First-principles data

crystal  space group  system  functional  remark  result  observed
KCd2BO3BrCl  R3  -  r2SCAN  -  electron effective mass m* 0.50 mₑ  -
L12 NbRh3  -  (111) plane strained biaxially by -3%  HSE06  -  cell volume per atom 13.6 Å3/atom  unstrained NbRh3 (Pm-3m): volume 14.34 Å³/atom (diffraction)
Cu-Ag compound Cu3Ag  I4/mmm  -  PBEsol  -  (ρλ)_c 7.087 10⁻¹⁶ Ω m²  -
Sc4GeSe2S  P2/m  -  r2SCAN  -  a-axis lattice constant 6.613 Å; unit-cell edge length b 3.821 Å; lattice constant c 6.690 Å; D_calc 4.606 g/cc; mean nearest-neighbour distance 2.674 Å; conventional-cell β 109.3 deg  -
KNaMg2Bi2  P4mm  -  vdW-DF2  doubtful: the gap is so narrow that the bands may be crossed or inverted  calculated bandgap 0.06 eV  -
ordered In0.25Ga0.75P  Pm  -  PET-OMat-S (machine-learned potential)  without LO-TO splitting  top zone-centre optical mode 365 1/cm  -
barium tin sulfide Ba3Sn2S7  I4/mmm  -  PET-OMat-S (machine-learned potential)  -  incompressibility 47 GPa  -
strontium gold indium germanide SrAuIn2Ge  I4mm  under uniaxial strain of +1% in the [110] direction  PBEsol  -  average DOS within approximately ±0.2 eV of the Fermi level 0.268 states/eV per atom; energy difference ΔE with respect to the unstrained lattice 0.577 meV atom⁻¹; stress along the uniaxial loading direction (positive for tension) 0.725 GPa  -
zincblende cadmium selenide  F-43m  under uniaxial strain of -1% in the [110] direction  r2SCAN  -  D_calc 5.513 g/cc; mean nearest-neighbour distance 2.654 Å; minimum distance from Cd to its nearest neighbors 2.654 Å; first-shell Cd bond distance (max.) 2.657 Å; average strain perpendicular to the loading direction 0.356 %  unstrained CdSe (zinc blende, F-43m): density 5.66 g/cm³
scandium tantalate (ScTaO4)  Pnc2  -  MACE-MPA-0+D3(BJ) (machine-learned potential)  -  lowest zone-center optical phonon frequency (negative if imaginary) 126.5 1/cm  -
SnPtS2Te2  P2/m  under uniaxial strain of -1.2% in the [100] direction  HSE12s  -  calculated bandgap 0.53 eV  -
Mn-Pt compound Mn3Pt2  P4/mmm  -  r2SCAN  not the ground state; doubtful  C44 112.0 GPa; isotropic Poisson ratio (VRH) 0.303; polycrystalline longitudinal sound velocity 4.393 km s⁻¹; transverse sound velocity vt of the polycrystalline aggregate 2.337 km s⁻¹; ΘD (elastic) 314.7 K  -
SrCaLi2HfSe5  Cm  -  r2SCAN+D3(BJ)  -  cell volume per atom 23.0 Å3/atom  -
lanthanum yttrium oxide La5YO9  P3m1  -  PBEsol  without LO-TO splitting  top zone-centre optical mode 541 1/cm  -
diphosphorus trisulfide (P2S3)  Pnma  -  r2SCAN+D4  -  calculated bandgap 0.89 eV  -
KNa2POS3  Cm  (001) plane strained biaxially by +1.5%  PBEsol  -  cell volume per atom 21.9 Å3/atom  -
A15 V3Ir  -  shear strain of +0.75% between the [001] and [110] directions  MS0  -  calculated bandgap 0.00 eV  unstrained V3Ir (A15, Pm-3n): band gap 0 eV (a metal, no gap)
magnesium acetylide (MgC2)  P42/mnm  -  r2SCAN+rVV10  -  a-axis lattice constant 3.930 Å; lattice constant c 4.911 Å; D_calc 2.116 g/cc; mean nearest-neighbour distance 1.549 Å; mean bond length at the Mg site for 2-fold coordination 2.156 Å  a = 3.92, c = 5.02 Å (tetragonal), density 2.07 g/cm³ (tetragonal)
KHCl2  C2/c  -  PBEsol  -  electron effective mass m* 0.46 mₑ  -
Ca-Ni-Zn-Al compound CaNi3ZnAl  P2/m  -  r2SCAN+rVV10  -  formation energy per atom -0.32 eV atom⁻¹  -
Hf-Sn compound Hf2Sn  I4/mmm  -  PET-OMat-S (machine-learned potential)  -  formation energy per atom -0.30 eV atom⁻¹  -
tin niobium gallium nitride Sn3NbGa2N2  P3m1  -  HISS  -  average DOS within approximately ±0.2 eV of the Fermi level 0.356 states/eV per atom  -
Na2TlBiI4Br2  P1  -  r2SCAN  -  formation energy per atom -1.17 eV atom⁻¹  -
Mn-Fe-Rh compound MnFe2Rh  I4/mmm  -  r2SCAN  -  average DOS within approximately ±0.2 eV of the Fermi level 0.738 states/eV per atom; average electron speed at the Fermi level 3.955 10⁵ m/s; spin polarization near the Fermi level -45.54 %; largest atomic spin magnetic moment 3.414 μB  -
B2 cobalt aluminide  -  -  LDA  -  cell volume per atom 10.8 Å3/atom  -
ordered K0.5Na0.5InSi  P4mm  -  PET-OMat-S (machine-learned potential)  -  incompressibility 26 GPa  -
Heusler MnRh2Sn  Fm-3m  -  optPBE-vdW  -  average DOS within approximately ±0.2 eV of the Fermi level 0.536 states/eV per atom; average electron speed at the Fermi level 4.030 10⁵ m/s; spin polarization near the Fermi level 2.66 %; largest atomic spin magnetic moment 3.782 μB  -
Cu-Al compound Cu2Al  I4/mmm  -  r2SCAN  -  average DOS within approximately ±0.2 eV of the Fermi level 0.226 states/eV per atom; average electron speed at the Fermi level 10.64 10⁵ m/s  -
strontium platinum gallium silicide SrPtGa2Si  I4mm  -  PET-OMAD-S (machine-learned potential)  without LO-TO splitting  top zone-centre optical mode 335 1/cm  -
Co2AlSi2  P-3m1  +3% biaxial strain in the (0001) plane  LDA  -  cell volume per atom 12.4 Å3/atom  -
Ca2ScNbO6  Fm-3m  -  MACE-MPA-0 (machine-learned potential)  -  lowest zone-center optical phonon frequency (negative if imaginary) -230.9 1/cm  -
potassium niobium selenide KNbSe2  P63/mmc  -  r2SCAN  -  cell volume per atom 22.9 Å3/atom  volume 22.34 Å³/atom (diffraction)